Crystal; Space group; System; observed; Theory; Remark; Result
CoFe; Cmmm, #65; (010) facet, 12.1 Å thick film; -; PBE; -; work function 4.89 eV
scandium (Sc); -; (111)-oriented slab, around 8 Å in thickness; -; PBE; -; calculated band-gap energy 0.00 eV
PbCdTe₂; R-3m, #166; -; -; PBEsol; doubtful; density of states within about 0.4 eV of the Fermi energy 0.151 states/eV per atom
TaNb₅As₃P₃; Cm, #8; silicon replacing arsenic (Si_As) (next to 4 Nb and 2 Ta), 16.7% Si doping; -; PBEsol; -; density of states within about 0.4 eV of the Fermi energy 0.301 states/eV per atom
In₂AlGa₃N₆; Cm, #8; -; -; HSE06@PBE; -; calculated band-gap energy 2.06 eV
Hf4GeSiN8; C2/m; -; -; PBEsol; -; me* 0.35 m₀
orthorhombic GeS; Pnma; sheet, 4 layers; bulk GeS (Pnma): smallest direct gap 1.7 eV (single crystal, 20 K, photoreflectance); HSE06@PBE; -; calculated direct gap Eg,dir 1.943 eV
TaWMoSi₆; Fmm2, #42; (100) facet, 9.1 Å thick film; -; PBEsol; -; surface energy 2.43 J/m^2
ScInGaAlSe₆; R3, #146; -; -; PBEsol; -; V/N 22.7 Å^3/atom
Ru₁₁Pt; Pmm2, #25; -; -; WC; -; density of states within about 0.4 eV of the Fermi energy 0.901 states/eV per atom
InGaAl₂Sb₄; Cm, #8; (010) facet, 8.8 Å thick film; -; PBEsol; -; ionization energy 4.74 eV
W₃MoS₄Se₄; P3m1, #156; bismuth replacing sulfur (Bi_S) (site 3 of 4), 1 of 12 replaced; -; PET-OMat-S+D3(BJ) (machine-learned potential); -; energy of substitution 2.46 eV